## TiPtAu₂ in #123
r2SCAN results
remark: doubtful: two programs disagree under PBEsol
N(E) within ~0.2 eV of E_F: 1.055 states/eV per atom
highest spin magnetic moment among all atomic sites: 1.213 μ_B
ħω_p,ab: 4.516 eV
c-axis unscreened plasma energy: 3.532 eV
directionally averaged resistivity–mean free path product: 11.39 10⁻¹⁶ Ω m²
ρ_0λ within the basal plane: 10.55 10⁻¹⁶ Ω m²

## Ca₂RhAgN in #123
PBEsol results
N(E) within ~0.4 eV of E_F: 0.386 states/eV per atom

## LaWN3 in Pmc21, on the lattice of YWN3
HSE06 results
theoretical energy band gap: 2.24 eV
measured: unstrained LaWN3 (R3c): band gap = 1.2 eV (powder)

## BaSiP₂O₈ in #12, -1% uniaxial strain along [010]
PBEsol results
mean atomic volume: 12.4 A^3/atom

## Ru4GeSi in P4/mmm
PBEsol results
remark: without LO-TO splitting
ω_max(Γ): 402 cm-1

## SrNiTeO₆ in #149, +3.6% biaxial strain in the (0001) plane, other dimensions held
HSE06 results
theoretical lowest direct band-gap energy E_dir: 3.004 eV

## TiRuAl2 in F-43m
PBEsol results
hole conductivity effective mass (directional harmonic mean): 0.611 m_0
isotropic shear modulus μ (Hill approximation): 55.18 GPa
Hill-averaged Young's modulus: 149.6 GPa
elastic stiffness coefficient c11: 192.8 GPa
elastic stiffness coefficient c12: 161.7 GPa

## MgPb₃Sn₂Se₆ in #156, +5.4% shear strain between [11-20] and [1-100]
r2SCAN results
lowest Γ-point phonon frequency excluding acoustic modes (imaginary reported as negative): 24.49 cm-1

## Hg₂Zn₅STe₆ in #160
HSE06 results
theoretical lowest direct band-gap energy E_dir: 0.520 eV

## ordered In₀.₆Al₀.₄P₀.₈Sb₀.₂ in #44
PBEsol results
remark: without LO-TO splitting
ω_max(Γ): 401 cm-1

## Sr4PdPt3As4 in C2
MACE-MPA-0 (machine-learned potential) results
isotropic shear modulus μ (Hill approximation): 29.34 GPa
Hill-averaged Young's modulus: 76.89 GPa
frequency of the highest optical mode at Γ in the computed cell: 190.1 cm-1
ΔE_mix vs. I41md SrPtAs and I41md SrPdAs: -4.224 meV/atom
Hill-averaged Poisson ratio: 0.310
aggregate compressional wave velocity V_P: 3.702 km s⁻¹

## ordered W₀.₃₇₅Mo₀.₆₂₅ in #123
HSE06 results
remark: without LO-TO splitting
ω_max(Γ): 279 cm-1